ZnGe₂O₅ in P1̄, no. 2; PBEsol; calculated minimum direct band gap: 2.172 eV
SbTaO₄ in I4̄m2, no. 119; PBE; calculated minimum direct band gap: 2.090 eV [measured: SbTaO4 (Pna21): band gap 3.7 eV (powder, diffuse reflectance)]
ZrN in P6₃/mmc, no. 194, -1.5% biaxial strain in the (0001) plane; PBEsol; wavenumber of the lowest-lying optical phonon at the Brillouin zone centre (negative if imaginary): 185.8 cm⁻¹
ZrSiO4 in F-43m; PBEsol; ρ: 2.173 g/cm^3; average nearest-neighbour interatomic distance: 1.680 Å; lattice parameter a: 8.244 Å; ⟨d⟩ from the Zr site to its 4 NNs: 1.942 Å [measured: ZrSiO4 (phase not stated): density 4.7 g/cm³]
GeZr₂TiO₈ in C222, no. 21; PBEsol; ρ: 4.741 g/cm^3; average nearest-neighbour interatomic distance: 1.945 Å; lattice parameter a: 5.451 Å; lattice constant b: 10.16 Å; c-axis lattice parameter: 5.451 Å; ⟨d⟩ from the Ge site to its 6 NNs: 1.928 Å
C in Fd-3m, +3.6% biaxial strain in the (001) plane; PET-MAD-S 1.6 (machine-learned potential) (remark: without LO-TO splitting); highest Γ-point phonon frequency: 1243 cm⁻¹ [measured: unstrained C (diamond, Fd-3m): highest zone-centre phonon 1332 cm⁻¹ (single crystal, T2g, Raman)]
In2SbAs in P-4m2, P-4m2 order with 22% unlike pairs; PBEsol (remark: doubtful: it includes the strain energy of another functional's geometry); configurational energy (Pmm2 ordering taken as zero): -2.339 meV per atom
RuNi₂Al in Fm3̄m, no. 225; PET-OMat-S (machine-learned potential); E_f: -0.16 eV atom⁻¹
Fe₃TeO₆ in R3, no. 146; r2SCAN; electronic density of states near the Fermi level (within about 0.2 eV): 0.780 states/eV per atom; spin polarization near the Fermi level: -12.79 %; maximum local spin moment: 3.930 μ_B
BaSr₃Si₄N₈ in Cm, no. 8, +3% biaxial strain in the (001) plane; revPBE+D3(BJ); orientationally averaged effective hole mass (harmonic average): 0.852 m0
Sr2HfRuO6 in P4/mmm; PBE; electronic density of states near the Fermi level (within about 0.2 eV): 0.238 states/eV per atom; spin polarization near the Fermi level: -65.87 %; maximum local spin moment: 1.393 μ_B
WCoSi in Amm2, +1.6% uniaxial strain along [010]; PBE; lattice parameter a: 7.527 Å; lattice constant b: 4.921 Å; c-axis lattice parameter: 8.077 Å; ρ: 12.03 g/cm^3; average nearest-neighbour interatomic distance: 2.420 Å; minimum first-shell distance around Co: 2.254 Å